HfTiZn2 (P4/mmm) / SevenNet-l3i5 (machine-learned potential) (remark: doubtful: it relaxed to a cell whose proportions differ from the given one's by over 8%) / cell volume per atom 17.0 Å³ per atom
orthorhombic Hf1 Pt5 (Cmmm) / HSEsol / theoretical VBM–CBM gap 0.00 eV
cubic F6 Hf1 Sr1 (Fm-3m), started as R-3 / DFT (LDA) (remark: doubtful: it includes the strain energy of another functional's geometry) / formation energy -4.06 eV per atom
orthorhombic Mg3 O4 Zn1 (Pmm2) / DFT-r2SCAN / longest Mg–neighbour distance in the first coordination sphere 2.110 Å
tetragonal O2 S1 (P42/mbc) / r2SCAN+D3(BJ) / cell volume per atom 13.9 Å³ per atom; vs lab value: O2 S1 (Aea2): volume 18.45 Å³/atom (143 K, diffraction)
rhombohedral Al1 Cd3 O6 Sc1 (R3m) / DFT-r2SCAN / lowest zone-center optical phonon frequency (negative if imaginary) 24.34 1/cm
Sc2TeS (R3m), +2% biaxial strain in the (11-20) plane / PET-OMat-S (machine-learned potential) / ΔE vs. the undeformed cell 8.695 meV per atom / average in-plane stress (σ_xx + σ_yy)/2 (tensile > 0) 3.116 GPa
tetragonal Ag3 Zr2 (P4/nmm), +1% biaxial strain in the (100) plane / DFT-PBEsol / cell volume per atom 18.8 Å³ per atom
trigonal C6 Ti1 V2 Zr3 (P3m1) / DFT-PBEsol / lowest zone-center optical phonon frequency (negative if imaginary) 106.8 1/cm
AlGaN2 (R3m), +1.6% biaxial strain in the (0001) plane / vdW-DF-C09 / ΔE vs. the undeformed cell 7.513 meV per atom / average in-plane stress (σ_xx + σ_yy)/2 (tensile > 0) 6.622 GPa
tetragonal Ge3 Si2 Sn1 (I-4m2), -1% uniaxial strain along [001] / PET-OMat-S (machine-learned potential) / cell volume per atom 24.3 Å³ per atom
massicot (PbO), +0.5% biaxial strain in the (100) plane / DFT (LDA) / ΔE vs. the undeformed cell 0.321 meV per atom / average in-plane stress (σ_xx + σ_yy)/2 (tensile > 0) 0.564 GPa
cubic F1 Na3 Te1 (Pm-3m) / DFT-r2SCAN / total (electronic + ionic) dielectric constant 9.3
Au2MnZrSe4 (Fmm2) / PBEsol+U / largest local magnetic moment (spin contribution) 4.443 μB
tetragonal As4 Cd2 Pb1 Sn1 (I-42m) / DFT-r2SCAN / theoretical VBM–CBM gap 0.00 eV
NbVO5 (Pmn21) / r2SCAN+D3(BJ) / cell volume per atom 13.0 Å³ per atom